DFT results

C6GePbSi6Sn2 (Pm), two-dimensional structure, 1 layer by r2SCAN+SOC => density of states within about 0.2 eV of the Fermi level 0.146 states/eV per atom
AlN (P-6m2), two-dimensional structure, 4 layers by HSE06@PBE (remark: doubtful) => electron affinity 2.98 eV [measured: AlN (phase not stated): electron affinity 1.9 eV (clean surface, approximate)]
ordered GaSe0.5S0.5 (P-6m2), P(S) center, 1 in 8 by PBE0 (remark: doubtful) => net spin moment of the cell 0.500 μB, largest spin moment on one atom 0.126 μB
Ga3In3Se5Te (Cm), two-dimensional structure, 1 layer by PBE0@PBE (remark: doubtful) => electron affinity 3.39 eV
Heusler Fe2SnTi (110) (Fm-3m), 4.2 Å film by GGA-PBEsol (remark: doubtful) => density of states within about 0.2 eV of the Fermi level 1.569 states/eV per atom
rocksalt NSc by CHGNet 0.3.0 (machine-learned potential) => volume 11.6 Å³ per atom [measured: volume 10.94 Å³/atom (diffraction)]
Ge3SSeTe (Cm), (010) surface, 8.0 Å film by GGA-PBE => electron affinity 4.18 eV
CuNi3Pt2, (001) surface slab, about 12 Å thick ({101} on the underlying tetragonal axes), with Pd for the outermost Ni by GGA-PBEsol (remark: doubtful) => density of states within about 0.2 eV of the Fermi level 1.453 states/eV per atom
ordered AlP0.75As0.25 (Pm), Zn(Al) center (site 4 of 4), 25% Zn by mBJ => calculated widest gap near the Fermi level 2.104 eV, calculated gap between filled and empty levels 0.000 eV
BiSbSnTe4 (R3m), two-dimensional structure, 1 layer by DFT-LDA => electron affinity 4.59 eV
Li2NbO6Ta (R-3), Ti(Nb) center, 1 in 4 by GGA-PBEsol (remark: doubtful: the moment doesn't fit the electron count, so bands are partly filled on this k-mesh) => net spin moment of the cell 0.532 μB, largest spin moment on one atom 0.033 μB
BBeTi (P-6m2), neutral Ti(Be) center, 24-atom cell, from the pure elements by GGA-PBEsol (remark: doubtful: it includes the strain energy of another functional's geometry) => formation energy 2.94 eV
Cd2HgSe3 (P3m1), neutral Cd(Hg) center, 24-atom cell, from the pure elements by r2SCAN+D3(BJ) (remark: doubtful: it includes the strain energy of another functional's geometry) => formation energy -1.01 eV
ordered Mg0.2Cd0.8Se (R3m) by GGA-PBE => hole mass (harmonic mean over directions) 0.228 m_e, shear modulus (Hill average) 15.19 GPa, Young's modulus (Hill average) 40.97 GPa, elastic constant C11 69.99 GPa, elastic constant C12 35.01 GPa
full-Heusler AlMn2V (110), 10.1 Å film by r²SCAN (remark: doubtful) => surface energy 1.94 J/m²
Cd3SeTe2 (P3m1), neutral v(Te) center (site 2 of 4), 36-atom cell, from the pure elements by PBE+D4 (remark: doubtful: it includes the strain energy of another functional's geometry) => formation energy 2.34 eV
AlCu2Ni (R-3m) by EAM (force field) (remark: without LO-TO splitting) => highest zone-center phonon frequency 283 cm⁻¹
ε-Ag3Sn, Sb(Sn) center, 25% Sb by GGA-PBEsol => density of states within about 0.4 eV of the Fermi level 0.252 states/eV per atom
Al8C3Ge2Si (Cm) by GGA-PBEsol (remark: doubtful: it includes the strain energy of another functional's geometry) => energy of mixing from Al8C3Si3 and Al8C3Ge3 in the Cm structure -3.319 meV/atom
CoIrNi2Si8 (C2/m) by GGA-PBE (remark: doubtful: it includes the strain energy of another functional's geometry) => energy of mixing from CoNiSi4 and IrNiSi4 in the R-3m structure 0.087 meV/atom
ordered Sn0.375Si0.125Ge0.5 (P3m1) by DFT-LDA => density of states within about 0.4 eV of the Fermi level 0.086 states/eV per atom
Br2Pb (P6_3mc), two-dimensional structure, 2 layers by r²SCAN => electron affinity 4.11 eV
ordered Sc0.5Al0.5N (11-20) (R-3m), 4.5 Å film by GGA-PBEsol => surface energy 3.18 J/m²
Se2Ta (P6_3/mmc), two-dimensional structure, 3 layers by r²SCAN => density of states within about 0.2 eV of the Fermi level 0.772 states/eV per atom
ordered Sn0.5Ge0.5 (11-20) (P6_3mc), 6.5 Å film, hydrogen-capped by GGA-PBEsol => ionization potential 4.94 eV
Ga3Al3As3Bi2Sb (Cm), (010) surface, 6.4 Å film by LAK => calculated smallest direct gap 0.542 eV
Sr2HfTiO6 (I4/m) by PET-OMAD-S+D3(BJ) (machine-learned potential) => volume 12.3 Å³ per atom
As4Li4NiPd (C2/m) by GGA-PBEsol => calculated band gap 0.00 eV
Hg3S2Se3TeZn3 (P31m) by PET-OMAD-S (machine-learned potential) => bulk modulus 55 GPa
β-GaS, two-dimensional structure, 2 layers by PBE+D4 => calculated smallest direct gap 2.175 eV [measured: bulk GaS (P63/mmc): smallest direct gap 2.83 eV (single crystal, 298 K, peak position, possibly excitonic, reflection peak)]
ordered Hf0.25Zr0.75 (11-20) (P-6m2), 7.9 Å film by GGA-PBE => work function 3.18 eV
Sn (111) (Fm-3m), 8.4 Å film by WC => density of states within about 0.2 eV of the Fermi level 0.589 states/eV per atom